Computed values

[WC] fluorite CdF2 (Fm-3m, cubic), at 3 GPa: mean electron mass = 0.37 electron masses [experiment: CdF2 (Fm-3m) at ambient pressure: electron mass 0.4 m_e]
[PBE0@PBE] MgGeN2 (R3m, rhombohedral), -1.5% biaxial strain in the (0001) plane: calculated smallest direct gap = 2.308 eV [experiment: MgGeN2 (Pna21): band gap 4.28 eV (film, optical transmittance)]
[GW (G0W0 from PBE)] zinc blende CdS (F-43m, cubic), -2.25% biaxial strain in the (111) plane: calculated smallest direct gap = 1.902 eV [experiment: unstrained CdS (cubic, F-43m): band gap 2.41 eV]
[r2SCAN meta-GGA] ordered Sc0.5Al0.5N (P-4m2, tetragonal): mean electron mass = 0.62 electron masses
[r2SCAN meta-GGA] hcp Zn: volume = 14 Å³ per atom [experiment: volume 15.21 Å³/atom (diffraction)]
[r2SCAN meta-GGA] Ti2AgAl (P3m1, trigonal) (remark: doubtful): density of states within about 0.2 eV of the Fermi level = 0.488 states/eV per atom
[DFT-LDA] HfAu2In (Fm-3m, cubic): volume = 18 Å³ per atom [experiment: volume 17.28 Å³/atom (diffraction)]
[GFN1-xTB (tight binding)] zinc-blende AlP (F-43m), -1% biaxial strain in the (001) plane: energy relative to the unstrained cell = 1.366 meV/atom, mean in-plane stress, positive in tension = -1.050 GPa